DFT results

At the PW91 level, rutile (TiO2) (shear strain of +0.75% between the [100] and [001] directions) shows a calculated band gap of 1.8 eV. As measured, unstrained TiO2 (rutile, P42/mnm) has a band gap of 3.03 eV (single crystal, at low temperature, 2pxy exciton peak at same energy, photoabsorption).
At the revPBE+D3(BJ) level, trigonal AgAuBr2 (space group P3m1, No. 156) shows a calculated band gap of 0.3 eV.
According to GFN1-xTB (tight binding), a sheet of MoSSe has a calculated band gap of 1.3 eV.
According to GW (G0W0@PBE), ReO3-type WO3 has a calculated band gap of 0.9 eV. In the lab, WO3 (phase not stated) shows a band gap of 2.6 eV (direct).
At the HSE06 level, trigonal ordered WS0.75Te1.25 (space group P3m1, No. 156) shows a calculated band gap of 0.4 eV.
According to rVV10, tetragonal CuSn2ZnO4 (space group P4mm, No. 99) (at a pressure of 2 GPa) has a calculated band gap of 0.0 eV.
According to HSE06, half-Heusler ScNiSb (space group F-43m, No. 216) has a calculated band gap of 0.4 eV. Measurements on it find a band gap of 0.38 eV (Arrhenius fit of resistivity).
At the PBE level, tetragonal EuNi2Ge2 (space group I4/mmm, No. 139) (uniaxial [110] strain of -1.5%) shows a calculated band gap of 0.0 eV.
According to r²SCAN, orthorhombic NiPtGeSi (space group Pmn2_1, No. 31) has a calculated band gap of 0.0 eV.
According to HSE06@PBE, NaLiP2F12 (space group R-3m) has a calculated band gap of 9.6 eV.
According to revPBE, monoclinic Cu4In3ScO8 (space group P2/m, No. 10) has a calculated band gap of 0.7 eV.
At the HSE06 level, a 2D sheet of Sn2Ge2P2IBr shows a calculated band gap of 1.4 eV.
According to PBE0@PBE, tetragonal SnMgO2 (space group P4mm, No. 99) has a calculated band gap of 3.0 eV.
According to HSE06@PBE, orthorhombic SnHfO4 (space group Cmmm, No. 65) has a calculated band gap of 4.2 eV.
At the PBE0@PBE level, Ge5Si11 (space group Pm) (-1% biaxial strain in the (001) plane) shows a calculated band gap of 1.5 eV.
According to rev-vdW-DF2, hexagonal ReVS2Se2 (space group P-6m2, No. 187) has a calculated band gap of 0.0 eV.
According to PBE, tetragonal AgAl3 (space group P4/mmm, No. 123) (-1% biaxial strain parallel to (001)) has a calculated band gap of 0.0 eV.
At the LAK level, tetragonal SrCu2P2O6 (space group I4/mcm, No. 140) (using the SrCu2B2O6 cell parameters) shows a calculated band gap of 0.0 eV.
At the HSE06@PBE level, HfZrO4 (space group Pmmn) (-3% biaxial strain in the (001) plane, other dimensions held) shows a calculated band gap of 6.3 eV.
At the PBE level, cubic BaMgHfTiO6 (space group F-43m, No. 216) shows a calculated band gap of 1.6 eV.
At the GLLB-SC level, orthorhombic ordered In0.75Ga0.25P (space group Amm2, No. 38) shows a calculated band gap of 1.4 eV. Experimentally, In0.75Ga0.25P (P63mc) has a band gap of 1.6 eV (nanostructure, 10 K, photoluminescence assigned to band-to-band emission).
According to r²SCAN, trigonal TaRu2N3 (space group P-3m1, No. 164) (at a pressure of 9 GPa) has a calculated band gap of 0.0 eV.
According to vdW-DF-cx, CdHgS2 (space group Cm) has a calculated band gap of 0.3 eV.
At the GW (G0W0@PBE) level, zinc-blende GaP (space group F-43m) (+2% biaxial strain in the (110) plane) shows a calculated band gap of 1.9 eV. Experiment gives unstrained GaP (F-43m) a band gap of 2.26 eV (approximate).
According to PBEsol, hexagonal LaLi2Al3 (space group P6/mmm, No. 191) has a calculated band gap of 0.0 eV.
At the GW (G0W0@LDA) level, monoclinic HfSSe (space group P2/m, No. 10) shows a calculated band gap of 0.9 eV.
According to rSCAN, MoIrO6 (space group P4/mmm) (at 20 GPa) has a calculated band gap of 0.0 eV.
At the MS2 level, trigonal ordered ZnS0.5Se0.5 (space group P3m1, No. 156) (-1.5% biaxial strain parallel to (0001)) shows a calculated band gap of 1.7 eV.
At the WC level, hexagonal VN (space group P6_3/mmc, No. 194) shows a calculated band gap of 0.0 eV. Experimentally, VN (NaCl type, Fm-3m) has a band gap of 0 eV (a metal, no gap).
At the PBEsol level, Mn3Co3Sn2 (space group P-4m2) shows a calculated band gap of 0.0 eV.
According to AM05, B1 KBr has a calculated band gap of 4.4 eV. In the lab, it shows a band gap of 7.4 eV.
At the mBJ level, In3As2Sb (space group Cm) (Cm order with 50% unlike pairs) shows a calculated band gap of 0.2 eV.